DFT results

According to r2SCAN+rVV10 shifted to the HSE06 gap, AlRbBr6 (space group P1, #1) has an Abbe value of 9.2.
At the r2SCAN meta-GGA level, PtLa2 (space group C2/m, #12) shows a zz component of the Pt electric-field-gradient tensor in its principal axis system of -15.1 ×10²¹ V/m² and a ηQ(Pt) of 0.74.
According to r2SCAN+SOC, positive charge carriers (holes) in AlAuS2 (space group P63/mmc, #194) has a highest power factor normalised by the relaxation time at 300 K with a Seebeck coefficient of magnitude no less than 100 microvolts per K of 24 ×10¹⁰ W/(m K² s).
At the r2SCAN meta-GGA level, YSr (space group P4/nmm, #129) shows a μ_0M_s of 0.035 T and a Fermi-level spin polarization of -31 %.
According to r2SCAN meta-GGA, interstitial H next to interstitial O in monoclinic ZrO2 (space group P21/c) has a metastable transition level ε(+/0) measured from the VBM of 1.65 eV and a metastable transition level ε(0/-) measured from the VBM of 0.93 eV.
According to DD-RSH-CAM, Mg on Ge's site in zinc-blende GeSi (space group F-43m) (remark: further charges may be stable) has a transition level ε(0/-) measured from the VBM of 0.40 eV, a transition level ε(0/-) measured down from the CBM of 0.61 eV, a transition level ε(-/2-) measured from the VBM of 0.77 eV and a transition level ε(-/2-) measured down from the CBM of 0.23 eV.
At the r2SCAN meta-GGA level, hexagonal dinickel phosphide shows a lowest plasmon energy of 21.10 eV and a spectral width of the indefinite-permittivity range of 0.00 eV.
According to r2SCAN meta-GGA, CuPt2La2 (space group Immm, #71) has a ηQ(La) of 0.28, a zz component of the Pt electric-field-gradient tensor in its principal axis system of 39.5 ×10²¹ V/m² and a ηQ(Pt) of 0.30.
According to r2SCAN+rVV10, I4/mmm In(001) grown on R3m Ga3PO7(11-20) has an interface dipole potential step ΔV of -0.78 eV.
According to r2SCAN+SOC, FeAuSn2 (space group P-3m1) has a magnetic anisotropy energy density of 0.14 MJ/m³ and a magnetocrystalline energy of 0.071 meV per magnetic atom.
According to r2SCAN+rVV10 with HSE06 band edges, Cmcm TlI(010) deposited on Pm-3m BaSnO3(110) (remark: this method missed its lab check) has a CBO (film − the substrate) of 1.42 eV.
At the r2SCAN+rVV10 level, HgTlRbCl6 (space group P312, #149) shows a zz component of the Hg electric-field-gradient tensor in its principal axis system of 1.05 ×10²¹ V/m², a ηQ(Hg) of 0.00, a magnitude of the Hg quadrupole coupling constant of 9.81 MHz and a highest nuclear quadrupole resonance frequency of mercury of 4.91 MHz.
At the HSE06+SOC level, positive charge carriers (holes) in pyrochlore lutetium stannate shows a Seebeck coefficient at 900 K and a carrier concentration of 1e+18 cm⁻³ of 814 uV/K, a Seebeck coefficient at 900 K and a carrier concentration of 1e+19 cm⁻³ of 616 uV/K, a Seebeck coefficient at 900 K and a carrier concentration of 1e+20 cm⁻³ of 418 uV/K and a Seebeck coefficient at 900 K and a carrier concentration of 1e+21 cm⁻³ of 224 uV/K.
At the r2SCAN+U level, EuCa2P2 (space group P-3m1, #164) shows a Curie-Weiss temperature θCW of 5.2 K.
At the r2SCAN with HSE06 band edges level, Nb on the Sn site in tin niobate (space group C2/c, #15) (at the allowed chemical potentials that minimize its formation energy) (remark: further charges may be stable) shows an energy of formation for net charge +3 with the electron chemical potential at the VBM of -2.18 eV, an energy of formation for net charge +2 with the electron chemical potential at the VBM of -0.83 eV and an energy of formation for net charge +1 with the electron chemical potential at the VBM of 0.93 eV.
According to r2SCAN+SOC, positive charge carriers (holes) in ordered Mg0.2Cd0.8S (space group R3m, #160) has a peak thermoelectric power factor per relaxation time at 600 K of 23 ×10¹⁰ W/(m K² s) and a peak thermoelectric power factor per relaxation time at 900 K of 44 ×10¹⁰ W/(m K² s).
At the r2SCAN meta-GGA level, PdCu5Ga2 (space group Pbam) shows a spectral width of the indefinite-permittivity range of 0.00 eV.
Experimentally, NiYSb (F-43m) has a volume of 20.96 Å³/atom (diffraction). At the revTPSS level, NiYSb (space group F-43m, #216) shows an average volume per atom of 20.7 Å3/atom.
At the r2SCAN+rVV10 shifted to the HSE06 gap level, C17H16N2S (space group P-1, #2) shows an ideal solar conversion efficiency of a 0.5 micron thick PV cell without phonon-assisted absorption of 15.2 %.
According to r2SCAN+SOC, Fe4MnTi3 (space group P4/mmm, #123) has a magnetic anisotropy energy density of 0.92 MJ/m³, a magnetocrystalline energy of 0.12 meV per magnetic atom, a magnetic anisotropy field HK of 2.6 T, a magnetic hardness parameter κ of 1.23 and a BH_max limit of 151 kJ/m³.
At the r2SCAN+SOC level, CsGdSe2O8 (space group P-3, #147) shows a magnetic anisotropy energy density of -0.054 MJ/m³ and a magnetocrystalline energy of -0.080 meV per magnetic atom.
At the r2SCAN+U level, CrSO4F (space group C2/c, #15) shows an RMS atomic displacement (Cr, a axis, 298 K) of 0.062 Å, a root mean square displacement (RMSD) of Cr along the crystallographic b axis at 298 K of 0.073 Å, a root-mean-square displacement of chromium along the c axis at 298 K of 0.062 Å, an RMS atomic displacement (S, a axis, 298 K) of 0.063 Å, a root mean square displacement (RMSD) of S along the crystallographic b axis at 298 K of 0.067 Å and a root-mean-square displacement of sulfur along the c axis at 298 K of 0.064 Å.
At the r2SCAN+SOC level, Zn2Rh5Cr (space group I4/mmm, #139) shows a magnetic anisotropy energy density of 0.12 MJ/m³ and a magnetocrystalline energy of 0.081 meV per magnetic atom.
At the r2SCAN+rVV10 level, HgAgRb2Cl6 (space group P21/c, #14) shows a zz component of the Hg electric-field-gradient tensor in its principal axis system of -34.6 ×10²¹ V/m², a ηQ(Hg) of 0.07, a magnitude of the Hg quadrupole coupling constant of 323 MHz and a highest nuclear quadrupole resonance frequency of mercury of 162 MHz.
At the r2SCAN with HSE06 band edges level, the Li interstitial in mazorite (barium phosphate) (at the allowed chemical potentials that minimize its formation energy) (remark: further charges may be stable) shows an energy of defect formation with the Fermi level at the gap centre of 0.43 eV.
According to r2SCAN meta-GGA, the 197Au Mössbauer parameters of AuCoLa2 (space group R-3m, #166) has a ΔEQ(Au) of -0.03 mm/s.
According to r2SCAN with HSE06 band edges, a K-for-Ba substitution in Zr7Ba2O16 (space group R-3, #148) (at the allowed chemical potentials that minimize its formation energy) (remark: further charges may be stable) has an energy of defect formation with the Fermi level at the gap centre of -0.70 eV.
At the r2SCAN meta-GGA level, TaN/ZnTe(001) shows an interface energy of 0.68 J/m^2.
At the r2SCAN with HSE06 band edges level, interstitial Ge in Li2GeO3 (space group Cmc21) (in the growth that favours it most) (remark: further charges may be stable) shows an energy of formation for net charge +4 with the electron chemical potential at the VBM of -6.53 eV, an energy of formation for net charge +3 with the electron chemical potential at the VBM of -4.63 eV, an energy of formation for net charge +2 with the electron chemical potential at the VBM of -3.14 eV and an energy of formation for net charge 0 with the electron chemical potential at the VBM of 4.99 eV.
At the r2SCAN+SOC level, GaCo3Y2 (space group P63/mmc, #194) shows a magnetic anisotropy energy density of -0.51 MJ/m³ and a magnetocrystalline energy of -0.11 meV per magnetic atom.
According to r2SCAN+SOC, orthorhombic antimony trisulfide has an intrinsic a-axis conductivity normalised by the relaxation time τ at 600 K of 2e-06 ×10¹⁸ per Ω m s, a b-axis electrical conductivity per relaxation time σ/τ of the undoped material at 600 K of 2.1e-05 ×10¹⁸ per Ω m s and a relaxation-time-normalized electrical conductivity of the undoped crystal parallel to the c axis at 600 K of 5.1e-06 ×10¹⁸ per Ω m s.
According to HSE06 hybrid DFT, a Ni-for-Si substitution in a-Si3N4 (mean value for the sites sampled) (remark: this method failed its lab check in oxides; a learned potential made the glass; the carrier often lies away from the defect) has a transition level ε(0/-) measured from the VBM of 0.73 eV and a transition level ε(0/-) measured down from the CBM of 3.48 eV.